Calculated properties

At the PBE level, CsCl-type NiAl shows a bulk modulus of 160 GPa. Measurements on NiAl (Pm-3m) find a bulk modulus of 158 GPa.

At the SevenNet-0 (machine-learned potential) level, Ti3Ir3GeSi2 (P-6, #174) shows a bulk modulus of 199 GPa.

At the PBE level, Mg2PbSn2S5 (I4/mmm) (-1% biaxial strain in the (001) plane) shows a lattice constant a of 4.017 Å, a lattice constant c of 28.10 Å, a density of 4.786 g/cm³, a mean distance to the nearest neighbour of 2.642 Å, a shortest distance from Mg to its first shell of neighbours of 2.518 Å and a longest distance from Mg to its first shell of neighbours of 2.841 Å.

According to PBEsol, Pb2ZrTiO6 (P4mm, #99) ((100) biaxial strain, ε = -2%) has a lowest optical phonon at the zone centre (negative if imaginary) of 31.27 cm⁻¹, a mean electronic relative permittivity of 6.715 and a long-wavelength refractive index (mean over directions) of 2.591. In the lab, PbZr0.5Ti0.5O3 (alloy, P4mm) shows a refractive index of 2.54 (film, ellipsometry at 633 nm). In the lab, PbZr0.5Ti0.5O3 (perovskite, P4mm) shows an electronic permittivity of 5.64 (film, spectroscopic ellipsometry).

At the PET-OMat-S+D3(BJ) (machine-learned potential) level, Mg8S4Se3Te (P3m1, #156) (under biaxial strain of +2.25% in the (0001) plane, other dimensions fixed) shows an energy relative to the unstrained cell of 8.856 meV/atom and a mean in-plane stress, positive in tension of 2.421 GPa.

According to PBE, TiMoSi4 (F222, #22) (remark: doubtful: it includes the strain energy of another functional's geometry) has an energy of formation of -0.5 eV/atom.

At the PBE level, GeSiO4 (P6_3, #173) (under 3 GPa) shows a volume of 16 Å³/atom.

According to MS2, LiCu2SbI6 (P4/m, #83) (remark: doubtful: it includes the strain energy of another functional's geometry) has an energy of formation of 0.0 eV/atom.

At the LDA level, Hf3Cu4Ge2 (P-62m, #189) (under uniaxial strain of +3.6% in the [11-20] direction) shows a density of states within about 0.2 eV of the Fermi level of 0.360 states/eV per atom, an energy relative to the unstrained cell of 10.15 meV/atom and a uniaxial stress, positive in tension of 5.822 GPa.

According to PET-OMAD-S+D3(BJ) (machine-learned potential), In2Ga2SSe3 (R3m, #160) has a volume of 24 Å³/atom.

At the LDA level, AgGaO2 (P4/mmm, #123) shows an energy of formation of -1.0 eV/atom.

At the PBEsol level, CsCl-type RbI shows a static permittivity of 8. When RbI (NaCl type, Fm-3m) is measured, the static permittivity is 5.

At the PET-OMat-S (machine-learned potential) level, WHfO4 (Cmmm, #65) (remark: doubtful: it relaxed to a cell whose proportions differ from the given one's by over 8%; without LO-TO splitting) shows a top optical phonon of 737 cm-1.

According to GW (G₀W₀@LDA), GaAl2PAs2 (P3m1, #156) (under uniaxial strain of +0.5% in the [0001] direction) has a calculated smallest direct gap of 1.927 eV.

At the PBE level, Ru4SiPd (P-6m2, #187) shows a volume of 14 Å³/atom.

At the r2SCAN level, Sn2GeSeTe2 (P-3m1, #164) (+3.6% shear, axes [0001] and [1-100]) shows an energy relative to the unstrained cell of 6.296 meV/atom and a shear stress of 1.982 GPa.

According to PW91, VSe (P6_3/mmc, #194) has a net moment of 1.0 μB/atom.

At the PBEsol level, Zr2PtNiSi4 (Pm) shows a density of 7.672 g/cm³, a mean distance to the nearest neighbour of 2.506 Å, a lattice constant a of 5.255 Å, a lattice constant b of 3.954 Å, a lattice constant c of 5.715 Å and a β of the conventional cell of 90.89 °.

At the PBE+D3(BJ) level, Cu3BrI2 (Cm, #8) (ordered variant in Cm) (remark: doubtful: it includes the strain energy of another functional's geometry) shows an energy of formation of -0.3 eV/atom.

At the MACE-MPA-0 (machine-learned potential) level, TaNbO5 (Pm, #6) (remark: doubtful) shows an energy of formation of -2.9 eV/atom.

At the optB88-vdW level, FeAs (F-43m, #216) shows a volume of 18 Å³/atom. Experiment gives FeAs (Pnma) a volume of 13.82 Å³/atom (diffraction).

According to PBEsol, LaSc2S4Br (P4/mmm, #123) (+3% shear, axes [001] and [100]) (remark: doubtful) has a mean electronic relative permittivity of 6.166 and a long-wavelength refractive index (mean over directions) of 2.483.

At the PBEsol level, BaSrTi2O6 (Amm2, #38) ((001) biaxial strain, ε = -2.4%) shows a calculated band gap of 2.0 eV. In the lab, Ba0.5Sr0.5TiO3 (alloy, Pm-3m) shows an optical gap of 3.2 eV (film, spin-coated at 8000 rpm on Si(100), annealed 850 C, reflectance Tauc plot).

At the PBEsol level, Mo (Im-3m) shows a density of 10.38 g/cm³ and a lattice constant a of 3.132 Å. Experiment gives Mo (Im-3m) a density of 10240 kg/m³ and a = 3.14 Å (bcc, 298 K).

At the PBEsol level, MgGeN2 (P3m1) (+1.6% biaxial strain in the (0001) plane) (remark: doubtful: the gap is so narrow that the bands may be crossed or inverted) shows a calculated band gap of 0.0 eV. Experimentally, MgGeN2 (Pna21) has a band gap of 4.28 eV (film, optical transmittance).

According to PBE, Ge2SSe (R-3m, #166) has an energy of formation of -0.2 eV/atom.

At the r2SCAN level, an ultrathin sheet of Ga4TeSeS2 (remark: doubtful) shows an electron affinity of 4.0 eV.

According to PBE+U, Eu2MgWO6 (Fm-3m, #225) has a volume of 13 Å³/atom.

According to PBE, MoWO5 (I4mm) has a density of states within about 0.2 eV of the Fermi level of 0.412 states/eV per atom.

According to PBEsol, Sr3CoIrO6 (R-3c, #167) ((0001) biaxial strain, ε = +4.5%) has a volume of 14 Å³/atom.

At the PBE level, willemite-II Si3N4 (I-43d, #220) shows a static permittivity of 9. In experiments on Si3N4 (amorphous), the static permittivity is 7.5 (298 K).

According to r2SCAN, Ga2AlPAs2 (I-4m2, #119) (remark: doubtful) has a mean electron mass of 0.33 m_e.